{"compound": "tetragonal pentaerythritol (C5H12O4)", "system": "pressure: 6 GPa", "method": "DFT-LDA", "computed lowest direct band-gap energy E_dir [eV]": 5.261}
{"compound": "rhombohedral O4SiZr", "space_group": "No. 166", "method": "DFT-LDA", "computed lowest direct band-gap energy E_dir [eV]": 1.450}
{"compound": "rhombohedral HLuO", "space_group": "No. 166", "method": "MACE-MPA-0 (machine-learned potential)", "C44 [GPa]": 70.64, "polycrystalline Poisson's ratio ν (Hill average)": 0.258, "longitudinal sound velocity v_l (polycrystalline) [km/s]": 4.645, "polycrystalline transverse sound velocity [km/s]": 2.652, "Θ_D (elastic) [K]": 389.4}
{"compound": "tetragonal Ba2CuO7Si2", "space_group": "No. 113", "system": "pressure: 6 GPa", "method": "hybrid DFT (HSE06)", "relative change in volume ΔV/V_0 [%]": -5.696}
{"compound": "orthorhombic AlHfPt6", "space_group": "No. 38", "method": "DFT (PBEsol)", "heat of formation [eV/atom]": -0.91}
{"compound": "orthorhombic Cs2HfK2Se4", "space_group": "No. 21", "method": "DFT (r2SCAN)", "conduction-band effective mass [m_e]": 0.52}
{"compound": "15R-SZn", "space_group": "No. 160", "method": "TPSS", "orientationally averaged effective hole mass (harmonic average) [m_e]": 0.416, "expt.": "SZn (phase not stated): hole mass 0.59 m_e"}
{"compound": "Ti4RuAl5", "space_group": "P4/mmm", "method": "DFT (r2SCAN)", "volumetric mass density [g/cm3]": 4.535, "average distance from each atom to its closest neighbor [Å]": 2.736, "unit-cell parameter a [Å]": 2.895, "cell length c [Å]": 18.67, "average of the 12 shortest interatomic distances from the Ru site [Å]": 2.642}
{"compound": "hexagonal BaSiZn", "space_group": "No. 194", "method": "DFT-LDA", "average volume per atom [A^3/atom]": 25.2, "expt.": "volume 26.90 Å³/atom (diffraction)"}
{"compound": "Pt12CuNi2", "space_group": "I4/m", "method": "DFT (PBEsol)", "heat of formation [eV/atom]": -0.04}
{"compound": "trigonal AsAu4Bi2Ca4P", "space_group": "No. 156", "method": "SevenNet-0 (machine-learned potential)", "Voigt–Reuss–Hill shear modulus [GPa]": 10.20, "VRH Young's modulus [GPa]": 28.44, "C11 [GPa]": 71.20, "C12 [GPa]": 58.19, "C13 [GPa]": 37.83, "C33 [GPa]": 39.85}
{"compound": "tetragonal AuCsSe2", "space_group": "No. 127", "system": "pressure: 2 GPa", "method": "HSE12", "computed lowest direct band-gap energy E_dir [eV]": 2.410}